We ran rVV10 on HfPt₂SSe₅ in P3m1, No. 156 (remark: without LO-TO splitting) and found that its ω_max(Γ) is 294 cm⁻¹.

When Zn₃S₂Te in P6₃mc, No. 186 is calculated with r2SCAN (remark: without LO-TO splitting), the ω_max(Γ) is 335 cm⁻¹.

We ran HSE06 on OsRuFe₂P₈ in C2/m, No. 12 (-1% uniaxial strain along [001]) (remark: without LO-TO splitting) and found that its ω_max(Γ) is 530 cm⁻¹.

When antiperovskite Gd₃AlC (-3.6% biaxial strain in the (001) plane) is calculated with HSE06 (remark: without LO-TO splitting), the ω_max(Γ) is 314 cm⁻¹.

When Ti₂FeIr₂PdAl₂ in P4̄m2, No. 115 (-2% biaxial strain in the (001) plane) is calculated with SevenNet-l3i5 (machine-learned potential) (remark: without LO-TO splitting), the ω_max(Γ) is 303 cm⁻¹.

We ran PBEsol on Co₃IrGeSi₃ in R3, No. 146 (remark: without LO-TO splitting) and found that its ω_max(Γ) is 406 cm⁻¹.

We ran r2SCAN on VP₄ in C2/c, No. 15 (remark: without LO-TO splitting) and found that its ω_max(Γ) is 499 cm⁻¹.

We ran r2SCAN+D3(BJ) on Hf₂ZrSnSe₈ in P3m1, No. 156 (+3.6% shear strain between [11-20] and [0001]) (remark: without LO-TO splitting) and found that its ω_max(Γ) is 267 cm⁻¹.

When SrPbCdO₂Br₂ in Cm, No. 8 (on the lattice of BaPbCdO2Br2) is calculated with HSE06 (remark: without LO-TO splitting), the ω_max(Γ) is 495 cm⁻¹.

We ran PET-OMAD-S (machine-learned potential) on TaW₄ in R3̄m, No. 166 (-1% biaxial strain in the (11-20) plane) (remark: without LO-TO splitting) and found that its ω_max(Γ) is 196 cm⁻¹.

We ran r2SCAN on Os₃Al in Fm3̄m, No. 225 (remark: without LO-TO splitting) and found that its ω_max(Γ) is 304 cm⁻¹.

Experimentally, unstrained Bi2Se3 (R-3m) has a highest zone-centre phonon of 174.5 cm⁻¹ (single crystal, Raman scattering). When rhombohedral Bi₂Se₃ in R3̄m, No. 166 (-3% uniaxial strain along [0001]) is calculated with rVV10 (remark: without LO-TO splitting), the ω_max(Γ) is 168 cm⁻¹.

When CsAgAlF₆ in C2, No. 5 is calculated with PBEsol (remark: without LO-TO splitting), the ω_max(Γ) is 601 cm⁻¹.

We ran r2SCAN on Ta₂SiC in P6₃/mmc, No. 194 (remark: without LO-TO splitting) and found that its ω_max(Γ) is 622 cm⁻¹.

We ran r2SCAN on LiNaNb2O6 in Pmm2 (remark: without LO-TO splitting) and found that its ω_max(Γ) is 862 cm⁻¹.

When Si₅C₃Ge₂ in I4̄m2, No. 119 (+1.6% biaxial strain in the (001) plane) is calculated with r2SCAN (remark: without LO-TO splitting), the ω_max(Γ) is 702 cm⁻¹.

We ran CHGNet 0.3.0 (machine-learned potential) on MnCo₂Al in Fm3̄m, No. 225 (+2.4% biaxial strain in the (111) plane, other dimensions held) (remark: without LO-TO splitting) and found that its ω_max(Γ) is 284 cm⁻¹.

When SiSn in P6₃mc, No. 186 is calculated with PBEsol (remark: without LO-TO splitting), the ω_max(Γ) is 347 cm⁻¹.

When Ca₂Cu₄SeS₃ in Cm, No. 8 is calculated with r2SCAN (remark: without LO-TO splitting), the ω_max(Γ) is 299 cm⁻¹.

When Ba₆Sr₂MgCa₃ in Imm2, No. 44 (+1.5% uniaxial strain along [100], other dimensions held) is calculated with r2SCAN (remark: without LO-TO splitting), the ω_max(Γ) is 123 cm⁻¹.

We ran PBEsol on SrLaPt₂Zn₂ in P3̄m1, No. 164 (remark: without LO-TO splitting) and found that its ω_max(Γ) is 193 cm⁻¹.

When Ba2TiTaO6 in Fm-3m is calculated with PBEsol (remark: without LO-TO splitting), the ω_max(Γ) is 746 cm⁻¹.

As measured, GaSb (F-43m) has a highest zone-centre phonon of 226 cm⁻¹ (by Raman scattering, on a bulk sample). We ran r2SCAN on GaSb (-1% biaxial strain in the (001) plane) (remark: without LO-TO splitting) and found that its ω_max(Γ) is 227 cm⁻¹.

When Fe₃Ga in Immm, No. 71 is calculated with r2SCAN (remark: without LO-TO splitting), the ω_max(Γ) is 291 cm⁻¹.

We ran PBEsol on spinel MgIn₂O₄ in Fd3̄m, No. 227 (remark: without LO-TO splitting) and found that its ω_max(Γ) is 578 cm⁻¹.

We ran LDA on AuAlS₂ in Pccm, No. 49 (remark: doubtful: it relaxed to a cell whose proportions differ from the given one's by over 8%; without LO-TO splitting) and found that its ω_max(Γ) is 519 cm⁻¹.

We ran LDA on Sn₂Se₃ in P3̄m1, No. 164 (remark: without LO-TO splitting) and found that its ω_max(Γ) is 206 cm⁻¹.

We ran PBEsol on PdPtSi2 in Pmn21 (remark: without LO-TO splitting) and found that its ω_max(Γ) is 403 cm⁻¹.

We ran PBEsol on BaCaIr₂Ge₆ in Amm2, No. 38 (at 6 GPa) (remark: without LO-TO splitting) and found that its ω_max(Γ) is 277 cm⁻¹.

We ran rVV10 on PtSSe in Pmn2₁, No. 31 (remark: without LO-TO splitting) and found that its ω_max(Γ) is 301 cm⁻¹.

When TaPt in P4/nmm, No. 129 (+3% biaxial strain in the (100) plane, other dimensions held) is calculated with EAM (force field) (remark: without LO-TO splitting), the ω_max(Γ) is 129 cm⁻¹.

We ran LDA on Ti2CN4 in P-3m1 (remark: without LO-TO splitting) and found that its ω_max(Γ) is 2116 cm⁻¹.